DFT results

r2SCAN gives ZrHf$_{3}$CN$_{3}$ (No. 25) a volume of 12 Å3/atom.
SG4 gives Y$_{2}$C$_{3}$N$_{6}$ (No. 12) a ⟨ε$_{∞}$⟩ of 4.545 and a long-wavelength refractive index n$_{∞}$ averaged over polarisation directions of 2.132.
SOGGA11 predicts that ZrSiC$_{2}$ (No. 156) has an electron band mass of 0.28 mₑ.
DD-r²SCANH predicts that AlGaSc$_{2}$N$_{4}$ (No. 12) (pressurized to 8 GPa) has a calculated band gap of 2.3 eV.
Experiment gives unstrained SrO2 (I4/mmm) a volume of 13.76 Å³/atom (diffraction). r2SCAN predicts that SrO$_{2}$ (strontium peroxide) (No. 63) ([100] axis strained uniaxially by -1%) has a volume of 17 Å3/atom.
r2SCAN predicts that Cs$_{2}$GeF$_{2}$Cl$_{4}$ (No. 139) (ε$_{biax}$ = +3% in the (001) plane, all other strains zero) has a ⟨ε$_{∞}$⟩ of 2.349, a long-wavelength refractive index n$_{∞}$ averaged over polarisation directions of 1.533 and a birefringence n$_{∥}$ − n$_{⊥}$ relative to the optic axis of -0.057.
r2SCAN gives D022 vanadium trialuminide (No. 139) ([100] axis strained uniaxially by +0.8%) an average DOS within approximately ±0.2 eV of the Fermi level of 0.215 states/eV per atom, an average Fermi velocity of 2.025 10⁵ m/s, a strain energy per atom of 0.591 meV/atom and an axial stress under uniaxial loading (tensile positive) of 1.622 GPa.
r2SCAN predicts that ScV5 (Cmmm) (remark: without LO-TO splitting) has a highest phonon wavenumber at q = 0 (without LO–TO splitting) of 274 1/cm.
HISS gives Cd$_{2}$Ti (No. 129) a calculated band gap of 0.0 eV.
SevenNet-0 (machine-learned potential) predicts that Ga$_{2}$Rh$_{2}$Ge (No. 164) has a C$_{44}$ of 18.66 GPa, a ν (Hill average) of 0.450, a longitudinal sound velocity v$_{l}$ (polycrystalline) of 4.481 km s⁻¹, an aggregate shear-wave velocity V$_{S}$ of 1.346 km s⁻¹ and a Debye temperature derived from elastic moduli of 180.9 K.
r²SCAN+D3(BJ) gives SnTiCu$_{2}$O$_{6}$ (No. 25) (remark: not the ground state) a crystal density of 5.574 g/cc, a mean nearest-neighbor separation of 1.916 Å, an a of 3.140 Å, a lattice parameter c of 4.950 Å and an average Ti-site bond length (4 nearest neighbors) of 1.829 Å.
As measured, PtRb2S2 (Immm) has a volume of 26.33 Å³/atom (diffraction). r2SCAN gives PtRb$_{2}$S$_{2}$ (No. 71) a volume of 26 Å3/atom.